{"formula": "GeSiO4", "sg": "Cmmm", "case": "uniaxial [100] strain of -1%", "xc": "HSE06@PBE", "theoretical minimum vertical band gap [eV]": 5.105}
{"formula": "B4SbP3", "sg": "P-43m", "xc": "GGA-PBEsol", "theoretical minimum vertical band gap [eV]": 0.804}
{"formula": "Rb2FBr", "sg": "P4/mbm", "case": "pressurized to 2 GPa", "xc": "GGA-PBE", "theoretical minimum vertical band gap [eV]": 4.002}
{"formula": "PbZn4S5", "sg": "I-4m2", "xc": "B3LYP", "theoretical minimum vertical band gap [eV]": 2.903}
{"formula": "NaScO2", "sg": "R-3m", "case": "cell parameters taken from NaLuO2", "xc": "GGA-PBEsol", "theoretical minimum vertical band gap [eV]": 4.168}
{"formula": "WMoS4", "case": "2D sheet", "xc": "GGA-PBEsol", "remark": "doubtful: the gap is so narrow that the bands may be crossed or inverted", "theoretical minimum vertical band gap [eV]": 0.044}
{"formula": "Hf3SiO8", "sg": "Immm", "case": "(100) in-plane biaxial strain of -1.5%", "xc": "LAK", "theoretical minimum vertical band gap [eV]": 3.437}
{"formula": "Cu2InAlO4", "sg": "R-3m", "case": "uniaxial strain ∥ [0001]: +3%, transverse dimensions constant", "xc": "LDA+U", "theoretical minimum vertical band gap [eV]": 1.590}
{"formula": "YIn2AlN4", "sg": "I4/mmm", "xc": "HSE03", "theoretical minimum vertical band gap [eV]": 1.374}
{"formula": "BiSbSe2Te", "case": "2D sheet, +4% uniaxial strain along the shortest lattice vector", "xc": "PBE+D3(BJ)", "theoretical minimum vertical band gap [eV]": 1.046}
{"formula": "ScPb2NbO6", "sg": "Amm2", "case": "(100) in-plane biaxial strain of -1%", "experiment": "unstrained ScPb2NbO6 (alloy, Pm-3m): band gap 3.2 eV (optical absorption edge)", "xc": "HSEsol", "theoretical minimum vertical band gap [eV]": 3.824}
{"formula": "Ba2ZrTiO6", "sg": "P4mm", "xc": "GGA-PBEsol", "theoretical minimum vertical band gap [eV]": 2.430}
{"formula": "Zr3N2O3", "sg": "Cmcm", "xc": "PBE0@PBE", "theoretical minimum vertical band gap [eV]": 5.218}
{"formula": "magnesium metasilicate", "sg": "Cm", "case": "pressurized to 2.5 GPa", "experiment": "MgSiO3 (enstatite, Pbca) at ambient pressure: band gap 8.8 eV (300 K, normal-incidence specular reflectance)", "xc": "HSE06@PBE", "theoretical minimum vertical band gap [eV]": 3.835}
{"formula": "LiHS", "sg": "Ama2", "case": "+6.75% shear strain between [001] and [010]", "xc": "HSE", "theoretical minimum vertical band gap [eV]": 4.641}
{"formula": "In2GaP3", "sg": "I-4m2", "case": "(001)-plane biaxial strain: -3%, cell clamped out of plane", "xc": "HSE06@PBE", "theoretical minimum vertical band gap [eV]": 1.922}
{"formula": "GaInAl2N4", "sg": "P4/mmm", "case": "pressurized to 8 GPa", "xc": "PBE+D3", "theoretical minimum vertical band gap [eV]": 2.614}
{"formula": "LaSbTe3", "sg": "P21/m", "xc": "GGA-PBE", "remark": "doubtful: the gap is so narrow that the bands may be crossed or inverted", "theoretical minimum vertical band gap [eV]": 0.146}
{"formula": "chalcopyrite lithium gallium ditelluride", "experiment": "band gap 2.31 eV (chalcopyrite)", "xc": "HSE", "theoretical minimum vertical band gap [eV]": 2.366}
{"formula": "SiSn", "sg": "P63mc", "case": "(0001) in-plane biaxial strain of -0.5%", "xc": "GGA-PBEsol", "remark": "doubtful: the gap is so narrow that the bands may be crossed or inverted", "theoretical minimum vertical band gap [eV]": 0.114}
{"formula": "Sn4Se5S3", "sg": "Cm", "case": "Cm order with 50% unlike pairs", "xc": "optB88-vdW", "theoretical minimum vertical band gap [eV]": 0.753}
{"formula": "InGaO3", "sg": "R-3", "case": "(0001) in-plane biaxial strain of +0.8%", "experiment": "unstrained InGaO3 (β-Ga2O3 type, C2/m): band gap 3.3 eV (approximate)", "xc": "HSE06@PBE", "theoretical minimum vertical band gap [eV]": 3.407}
{"formula": "LiSbS3", "sg": "R3c", "xc": "HSE06@PBE", "theoretical minimum vertical band gap [eV]": 1.107}
{"formula": "half-Heusler ZrCoBi", "case": "uniaxial [001] strain of -1%", "xc": "r²SCAN0", "theoretical minimum vertical band gap [eV]": 3.274}
{"formula": "SnSi9", "sg": "Cm", "xc": "SCAN", "theoretical minimum vertical band gap [eV]": 0.726}
{"formula": "ScGaAl2O6", "sg": "P-3m1", "case": "cell parameters taken from ScInAl2O6", "xc": "HSE", "theoretical minimum vertical band gap [eV]": 4.224}
{"formula": "Al4SeS3", "sg": "P3m1", "xc": "PBE+D3(BJ)", "theoretical minimum vertical band gap [eV]": 2.364}
{"formula": "Hg3Zn3SSe5", "sg": "P3m1", "xc": "HSE", "theoretical minimum vertical band gap [eV]": 0.500}
{"formula": "HfSnO4", "sg": "Cmmm", "case": "(100)-plane biaxial strain: +1.6%, cell clamped out of plane", "xc": "GGA-PBE", "theoretical minimum vertical band gap [eV]": 1.921}
{"formula": "cubic gallium(III) antimonide", "case": "pressurized to 2 GPa", "experiment": "GaSb (F-43m) at ambient pressure: band gap 0.67 eV", "xc": "GGA-PBEsol", "theoretical minimum vertical band gap [eV]": 0.260}
{"formula": "dibismuth triselenide", "case": "2D sheet", "xc": "HSE", "theoretical minimum vertical band gap [eV]": 1.794}
{"formula": "Ga3AlN4", "sg": "Cm", "case": "(001)-plane biaxial strain: +3%, cell clamped out of plane", "experiment": "Ga3AlN4 (alloy, P63mc): band gap 3.95 eV (film, 106 nm, 300 K, spectroscopic ellipsometry)", "xc": "PBE0@PBE", "theoretical minimum vertical band gap [eV]": 3.405}